According to PET-OMat-S (machine-learned potential), Pt3NiAl4 [R3] has a formation energy of -0.95 eV/atom.
As measured, unstrained Si (Fd-3m) has a highest zone-centre phonon of 520.9 cm⁻¹ (Raman). According to modified Tersoff (force field), Si [C2/m, monoclinic] ((001) plane strained biaxially by +1.6%) (remark: without LO-TO splitting) has a highest-frequency Γ mode without LO–TO splitting of 608 cm-1.
According to PBEsol, a sheet of Zr2P2ClBr (remark: doubtful) has an EA of 4.03 eV.
According to MACE-MPA-0 (machine-learned potential), HfZrTaO6 [P3m1] has a formation energy of -3.25 eV/atom.